{"compound": "1T-HfSe2", "system": "atomically thin sheet, number of layers: 4", "method": "HSE06@PBE", "calculated direct gap Eg,dir [eV]": 2.327, "experimental value": "bulk HfSe2 (1T, P-3m1): smallest direct gap 2.02 eV (reflectivity)"}
{"compound": "rutile HfO2(001) slab", "space_group": "P42/mnm, no. 136", "system": "8.1 Å thick layer", "method": "HSEsol", "calculated direct gap Eg,dir [eV]": 4.680, "experimental value": "bulk HfO2 (monoclinic, P21/c): smallest direct gap 5.61 eV (powder, 300 K, diffuse reflectance)"}
{"compound": "InAlP2", "space_group": "Pmc21, no. 26", "method": "HSE06@PBE", "calculated direct gap Eg,dir [eV]": 2.431, "experimental value": "Al0.5In0.5P (alloy, F-43m): smallest direct gap 2.69 eV (film, 5 K)"}
{"compound": "GaTaO4", "space_group": "Pmc21", "system": "(010) surface, 15.0 Å film", "method": "HSE06@PBE", "calculated direct gap Eg,dir [eV]": 4.688}
{"compound": "CuInPI(11-20) slab", "space_group": "R3m, no. 160", "system": "10.3 Å thick layer", "method": "HSE06+D4", "calculated direct gap Eg,dir [eV]": 1.816}
{"compound": "BN", "space_group": "P-6m2", "method": "optB86b-vdW", "calculated direct gap Eg,dir [eV]": 4.410, "experimental value": "BN (hexagonal (h-BN), P63/mmc): smallest direct gap 6.45 eV (film, doped, 300 K, photocurrent excitation spectroscopy)"}
{"compound": "Ge", "space_group": "Cmcm, no. 63", "method": "PBEsol", "remark": "doubtful: the gap is so narrow that the bands may be crossed or inverted", "calculated direct gap Eg,dir [eV]": 0.214}
{"compound": "2H-SiC", "space_group": "P63mc", "system": "(10-10) surface, 5.3 Å film, hydrogen-capped", "method": "HSE06@PBE", "calculated direct gap Eg,dir [eV]": 4.577, "experimental value": "bulk SiC (3C, F-43m): smallest direct gap 6.0 eV (298 K)"}
{"compound": "In3PAsSb(010) slab", "space_group": "Imm2, no. 44", "system": "6.6 Å thick layer", "method": "r2SCAN", "calculated direct gap Eg,dir [eV]": 0.892}
{"compound": "InGa4As5(100) slab", "space_group": "Imm2, no. 44", "system": "8.3 Å thick layer", "method": "HSEsol", "calculated direct gap Eg,dir [eV]": 1.671, "experimental value": "Ga0.8In0.2As (alloy, F-43m): band gap 1.13 eV (film, 300 K, direct, epitaxial single crystal on (100) GaAs, n = 1e17 to 1e18 cm-3, electroreflectance)"}
{"compound": "WMoSe4", "space_group": "Pmmn, no. 59", "system": "atomically thin sheet, number of layers: 2", "method": "r2SCAN+rVV10", "calculated direct gap Eg,dir [eV]": 1.449, "experimental value": "bulk WMoSe4 (alloy, P63/mmc): smallest direct gap 1.6 eV (80 K, reflectance)"}
{"compound": "beta-InGaO3(100) slab", "system": "6.4 Å thick layer", "method": "r2SCANh", "calculated direct gap Eg,dir [eV]": 3.453, "experimental value": "bulk InGaO3 (β-Ga2O3 type, C2/m): band gap 3.3 eV (approximate)"}
{"compound": "AgAlSSe", "space_group": "Cc", "method": "PBE", "calculated direct gap Eg,dir [eV]": 1.415}
{"compound": "Sr2PbO4-type Cd2SnO4(010) slab", "system": "5.1 Å thick layer", "method": "PBE", "calculated direct gap Eg,dir [eV]": 0.909}
{"compound": "monoclinic InSe", "space_group": "C2/m", "system": "sheet, 2 layers", "method": "HSE06@PBE", "calculated direct gap Eg,dir [eV]": 2.271, "experimental value": "bulk InSe (layered): smallest direct gap 1.42 eV (optical)"}
{"compound": "SiO2(110) slab", "space_group": "C2221, no. 20", "system": "13.2 Å thick layer", "method": "HSE06@PBE", "calculated direct gap Eg,dir [eV]": 3.714, "experimental value": "bulk SiO2 (P42/mnm): optical gap 8.75 eV (single crystal, 290 K, optical absorption threshold)"}